DFT results

crystal  symmetry  case  theory  volume [Å³ per atom]  lab value
monoclinic ordered MoTe1.75Se0.25  #8  -  rev-vdW-DF2  25  -
Sc2Pd3Au4  C2/m  -  DFT-r2SCAN  17  -
Ce2Pt4ZnSn3  P-4m2  -  DFT-PBEsol  21  -
orthorhombic ordered ScTe0.75Se0.25  #65  -  rVV10  25  -
tetragonal Cs2SnCl4I2  #139  -  DFT-r2SCAN  37  -
tetragonal CoCuSn  #107  under 8 GPa pressure  DFT-r2SCAN  14  -
V3Ni4  I4/mmm  -  MACE-MPA-0 (machine-learned potential)  12  -
tetragonal BeCd4Se5  #82  -  PBEsol+D3(BJ)  25  -
alpha-Mg2V2O7  -  -2% [010] uniaxial strain  N12  11  unstrained Mg2V2O7 (P21/c): volume 11.74 Å³/atom (diffraction)
tetragonal Pt3PdCo4  #99  nonmagnetic calculation  DFT-PBEsol  12  -
orthorhombic Cs2PdS2  #36  -  PET-OMat-S (machine-learned potential)  31  -
CaPdAgPb2  I-4m2  -  DFT-PBEsol  25  -
monoclinic ordered Mg0.5Zn0.375Cd0.125Se  #5  -  DFT (LDA)  25  -
tetragonal Y2PdZn  #123  -  r2SCAN-L  22  -
monoclinic YHfFe2CGe2  #8  under 7.5 GPa pressure  DFT-r2SCAN  14  -
orthorhombic ordered Sc0.625Ga0.375N  #65  -  PET-OMat-S (machine-learned potential)  11  -
Y3Co7Pd2  R-3m  -  SevenNet-0 (machine-learned potential)  15  -
monoclinic ordered Cs2Na0.5Li0.5BP2  #8  -  WC  30  -
1T-PtSe2  #164  +0.5% [11-20] uniaxial strain  rev-vdW-DF2  21  unstrained PtSe2 (P-3m1): volume 20.18 Å³/atom (diffraction)
rhombohedral Ca2OsBiO6  #148  (0001) plane strained biaxially by -1%  DFT-HSE06  14  -
WRh3  I4/mmm  -  PET-MAD-S 1.6 (machine-learned potential)  14  WRh3 (P63/mmc): volume 14.00 Å³/atom (diffraction)
Cu2B2S3Se  C2  C2 order with 42% unlike pairs  DFT-PBEsol  14  -
SrLaCu2Ga12  I4/mmm  -  DFT-PBEsol  18  -
hcp Y  #194  -  BEEF-vdW  33  volume 33.79 Å³/atom (diffraction)